Computed values

crystal	space group	system	theory	remark	result	observed
(110)-oriented SnSiO4 surface	I41/amd, no. 141	9.3 Å film	PBE	-	electron affinity 6.09 eV	-
α-PbO	P4/nmm	-	PBE+D3(BJ)	-	shear modulus (Hill average) 11.72 GPa; Young's modulus (Hill average) 31.01 GPa; elastic constant C11 64.71 GPa; elastic constant C12 63.96 GPa; elastic constant C13 15.46 GPa; elastic constant C33 21.15 GPa	-
ZrNi4Zn	F-43m	Ti substituting for Zr, 1 in 4	PBE	-	density of states within about 0.4 eV of the Fermi level 0.709 states/eV per atom	-
WSeS	P3m1	Bi substituting for Se (site 3 of 3), 16.7% Bi	PBE+D3(BJ)	-	lattice constant a 3.218 Å; lattice constant c 19.06 Å; mean distance from the doped site to its 3 nearest neighbours 2.951 Å; change in volume per atom 2.204 %	-
InTe	R3m, no. 160	nanosheet, 3 layers	HSE06@PBE	-	computed smallest direct gap 1.226 eV	InTe (P63/mmc): band gap = 1.8 eV (film, 2 layers, scanning tunnelling spectroscopy)
FeNiB2	-	(010)-oriented slab, about 7 Å thick (on the ordered crystal's own axes)	PBEsol	-	net moment 0.29 μB per atom	-
Si3GeSn2	Imm2, no. 44	-	PBEsol	-	density of states within about 0.2 eV of the Fermi level 0.089 states/eV per atom	-
CdCl2	P-4m2, no. 115	nanosheet, 2 layers	r²SCAN+D3(BJ)	doubtful: the cell may not be fully relaxed	height between the outermost atoms 8.293 Å; mean spacing of the layers 5.345 Å	-
(110)-oriented MnCo3 surface	Pmmm, no. 47	6.1 Å film	r2SCAN	-	work function 4.68 eV	-
Ge3Si3N8	P-6	In substituting for Si, 1 in 6	PBE+D3(BJ)	doubtful: the moment doesn't fit the electron count, so bands are partly filled on this k-mesh	computed widest gap near the Fermi level 2.354 eV; computed gap between filled and empty levels 0.000 eV	-
Cu2InAlO4	P2/m, no. 10	neutral Cu vacancy (site 2 of 2), 32-atom cell	PBEsol	-	mean outward shift of the defect site's first shell of neighbours 0.081 Å; largest shift of a host atom 0.106 Å	-
ScInN2	C2	Sn substituting for Sc (site 1 of 3), 1 in 9	PBE	-	lattice constant a 5.685 Å; lattice constant b 9.829 Å; lattice constant c 5.687 Å; change in volume per atom 1.348 %	-
MgSnO2	Cm	F substituting for O (site 5 of 6), 1 in 16	r²SCAN+D3(BJ)-ATM	-	net spin moment of the cell 1 μB; largest spin moment on one atom 0.026 μB	-
SbInSeTe2	-	neutral antisite Te on the Se sublattice in a sheet, 35-atom cell	r2SCAN	doubtful	ionization potential 4.89 eV	-
TiTaGe2Si2	C2	-	PBE	doubtful: it includes the strain energy of another functional's geometry	energy of formation -0.36 eV per atom	-
NbSiC2	R3m	-	PBEsol	-	lattice constant a 3.185 Å; lattice constant c 16.57 Å	-
fcc Co	-	-	PBEsol	-	net moment 1.65 μB per atom	saturation moment per atom = 1.7 μB (fcc, approximate value)
Hf4TiCN4	Cm, no. 8	neutral Hf vacancy (site 4 of 4), 30-atom cell, from the pure elements	PET-MAD-S 1.6 (machine-learned potential)	-	defect formation energy 1.49 eV	-
AuIn2Sn2	Fmm2	(010) surface, 7.3 Å film	PBEsol	-	density of states within about 0.2 eV of the Fermi level 0.472 states/eV per atom	-
NiMg	Pm-3m, no. 221	Pt replacing Ni, 1 in 16	PBEsol	-	substitution energy -1.45 eV	-
(001)-oriented InSe surface	Pnnm, no. 58	4.1 Å film	PBEsol+D3(BJ)	-	electron affinity 4.20 eV	InSe (layered, R3m): electron affinity = 4.45 eV (few layers)
TiTaAlC	P63mc, no. 186	neutral antisite Ta on the Ti sublattice, 32-atom cell	PBE	-	density of states within about 0.4 eV of the Fermi level 0.343 states/eV per atom	-
Ni2O3	R-3c, no. 167	-	PBEsol	-	computed band gap 0.00 eV	-
W4Ge3Si5	Cm	neutral Si-on-Ge antisite (site 1 of 3), 36-atom cell, from the pure elements	r2SCAN	doubtful: it includes the strain energy of another functional's geometry	defect formation energy -0.72 eV	-